First-principles data

Ruddlesden-Popper Sr$_2$TiO$_4$, external pressure of 10 GPa by rigid-ion Morse (force field) → lowest optical phonon at the zone centre (negative if imaginary) 119.3 cm⁻¹
La$_2$LuAlO$_6$ (space group C2/m, monoclinic), under uniaxial strain of -1.2% in the [010] direction by optB88-vdW → hole mass (harmonic mean over directions) 1.359 m_e
PbAs$_2$S$_4$ (space group Pnma, orthorhombic), external pressure of 4 GPa by PBE → volume 20.9 Å³ per atom; vs experimental value: PbAs2S4 (Pnma) at ambient pressure: volume 23.16 Å³/atom (diffraction)
Sn2SeTe (space group R-3m), +1.5% uniaxial strain along [1-100] by LDA → calculated band gap 0.00 eV
HfGe$_2$SiO$_8$ (space group Pmmm, orthorhombic) by SevenNet-l3i5 (machine-learned potential) (remark: without LO-TO splitting) → highest zone-center phonon 881 cm⁻¹
Cd$_2$Zn$_2$SSe$_3$ (space group Pm, monoclinic) by r2SCAN → formation energy -0.80 eV per atom
RuHfSr2O6 (space group #123) by PBE → density of states within about 0.2 eV of the Fermi level 0.233 states/eV per atom, spin polarisation near the Fermi level -71.77 %, largest spin moment on one atom 1.401 μB
KYSn$_2$O$_6$ (space group Amm2, orthorhombic) by MACE-MPA-0 (machine-learned potential) → volume 13.7 Å³ per atom
MgAg$_2$SiS$_4$ (space group I$\bar{4}$, tetragonal) by HSE06@PBE → calculated smallest direct gap 3.136 eV
GaAlSe$_3$ (space group C2/m, monoclinic) by rev-vdW-DF2 → calculated band gap 0.22 eV
face-centered cubic Sr by PBEsol → volume 51.6 Å³ per atom; vs experimental value: volume 56.32 Å³/atom (diffraction)
WS$_2$ (space group P6$_3$/mmc, hexagonal), (0001) biaxial strain, ε = -1% by LDA (remark: without LO-TO splitting) → highest zone-center phonon 447 cm⁻¹; vs experimental value: unstrained WS2 (P63/mmc): highest zone-centre phonon 438.3 cm⁻¹ (powder, 300 K, infrared reflectance)
CdZnS$_2$ (space group P$\bar{4}$m2, tetragonal) by PET-MAD-S 1.6 (machine-learned potential) → volume 22.3 Å³ per atom
wurtzite ZnSe (space group P6$_3$mc, hexagonal), (0001) biaxial strain, ε = -1.5% by PBEsol → electron effective mass 0.10 electron masses; vs experimental value: unstrained ZnSe (F-43m): electron mass 0.13 m_e
Zn2SnGeO6 (space group R3) by MACE-MPA-0 (machine-learned potential) → bulk modulus 184 GPa
HfP (space group P63/mmc), on the lattice of TiP by PBEsol → mean distance to the nearest neighbour 2.441 Å, mean distance from the Hf site to its 6 nearest neighbours 2.470 Å
HfTiO$_4$ (space group R$\bar{3}$m, rhombohedral) by LAK → electron effective mass 1.25 electron masses
PbC3 (space group P-4m2) by TPSS → density of states within about 0.2 eV of the Fermi level 0.341 states/eV per atom, mean Fermi velocity 6.992 10⁵ m/s
cubic CsPbI$_3$ by PBEsol → volume 49.1 Å³ per atom; vs experimental value: CsPbI3 (Pnma): volume 44.51 Å³/atom (295 K, diffraction)
MnAl$_2$O$_4$F (space group P3$_2$, trigonal) by r2SCAN → largest spin moment on one atom 3.810 μB
KPb2SbF2 (space group P-6m2), at 2 GPa by PW91 → density of states within about 0.2 eV of the Fermi level 0.129 states/eV per atom
SrMgS$_2$ (space group R$\bar{3}$m, rhombohedral) by PBEsol → hole mass (harmonic mean over directions) 0.454 m_e, shear modulus (Hill average) 36.23 GPa, Young's modulus (Hill average) 91.39 GPa, elastic constant C11 106.2 GPa, elastic constant C12 42.28 GPa
PbSn4S5 (space group I4/mmm), -0.8% biaxial strain in the (001) plane by WC → energy relative to the unstrained cell 1.720 meV/atom, mean in-plane stress, positive in tension -1.421 GPa
wurtzite ZnS by PBEsol → elastic constant C33 151.1 GPa, elastic constant C44 28.44 GPa; vs experimental value: C33 140.8 GPa, C44 28.6 GPa
Bi5AsSe3Te3 (space group P3m1) by GFN1-xTB (tight binding) → volume 27.6 Å³ per atom
ZrTaCu$_2$ (space group P4mm, tetragonal), (001) biaxial strain, ε = +2% by EAM (force field) → energy relative to the unstrained cell 4.109 meV/atom, mean in-plane stress, positive in tension 2.245 GPa
LaGa2 (space group P6/mmm), on the lattice of LaCu2 by PBEsol → density of states within about 0.2 eV of the Fermi level 0.560 states/eV per atom, mean Fermi velocity 4.563 10⁵ m/s, Drude plasma energy (mean over directions) 4.218 eV, Drude plasma energy (in the basal plane) 3.892 eV, Drude plasma energy (along c) 4.804 eV, resistivity times mean free path, ρλ (mean over directions) 14.70 10⁻¹⁶ Ω m²
Ta$_2$O$_5$ (space group C2/m, monoclinic), -1.5% (001) biaxial strain, out-of-plane dimension fixed by optB88-vdW (remark: doubtful) → hole mass (harmonic mean over directions) 1.299 m_e
ZrO$_2$ (space group P4$_2$/nmc, tetragonal) by PBE → calculated smallest direct gap 4.003 eV; vs experimental value: ZrO2 (tetragonal, P42/nmc): smallest direct gap 5.87 eV (film, nanostructure, 5 nm layers in Al2O3 nanolaminate, Al2O3 absorption subtracted, optical transmission and reflection)
Hf$_3$Co$_4$Ni$_2$Si$_6$ (space group Fmmm, orthorhombic) by r2SCAN → density of states within about 0.4 eV of the Fermi level 0.519 states/eV per atom
KFeHfF7 (space group Cmcm) by PBE+U → formation energy -3.54 eV per atom
CSiO$_4$ (space group P$\bar{6}$m2, hexagonal) by PBE (remark: doubtful) → hole mass (harmonic mean over directions) 1.915 m_e